First-principles data

[r2SCAN+rVV10] Ta2VRu3Co3Pt3 (#2): volume per atom = 13.5 Å3/atom
[LDA] In2Al3GaAs4Sb2 (#8): E_mix (ref. InGa2As2Sb and InAl2As2Sb, both Cm) = 1.590 meV per atom
[PBEsol] FrOsF6 (R-3m) (remark: doubtful: two programs disagree under PBEsol): average electron effective mass = 5.31 m_e
[r²SCAN] Cu2CdGeS2Te2 (#42): lowest optical-branch frequency at the BZ center (negative for an imaginary mode) = 46.02 cm-1, κ_l,avg (300 K) = 2.966 W/(m·K), orientation-averaged phonon thermal conductivity at room temperature for isotopically pure material = 2.993 W/(m·K)
[r²SCAN] TaAuNi2 (I4/mmm): DOS within ~0.2 eV of E_F = 0.940 states/eV per atom, mean Fermi velocity ⟨v_F⟩ = 2.012 10⁵ m/s
[r²SCAN] ZrGaSe (#129): ΔH_f = -1.09 eV per atom
[PBEsol] ordered W3Ge0.5Si0.5 (#200): lowest optical-branch frequency at the BZ center (negative for an imaginary mode) = 105.3 cm-1, electron-phonon coupling strength λ = 0.477, electronic mean free path ℓ at room temperature = 6.675 nm
[r²SCAN] Hg4BiSb7 (#156): volume per atom = 30.3 Å3/atom
[HSE06] W3P (#223): volume per atom = 14.5 Å3/atom
[MACE-MPA-0 (machine-learned potential)] Sn2Si7C (R3m): volume per atom = 21.1 Å3/atom
[PBEsol] Na2Li3InO4 (#5): orientationally averaged electronic relative permittivity ε_r,∞ = 3.647, n_∞ (orientational average) = 1.910
[PET-OMAD-S (machine-learned potential)] Cd2ZnSeTe2 (C222) (remark: without LO-TO splitting): highest-frequency Γ mode without LO–TO splitting = 197 cm-1
[PET-OMat-S+D3(BJ) (machine-learned potential)] In2Al5P7 (#119): ΔH_f = -0.46 eV per atom
[PET-OMat-S+D3(BJ) (machine-learned potential)] Ga2Al2BAs5 (R3m) (remark: without LO-TO splitting): highest-frequency Γ mode without LO–TO splitting = 637 cm-1
[vdW-DF3-opt2] PbBi2O4 (#166): average electron effective mass = 1.64 m_e
[AM05] CaF2 (Fm-3m): volume per atom = 13.6 Å3/atom; vs measured: volume = 13.58 Å³/atom (diffraction)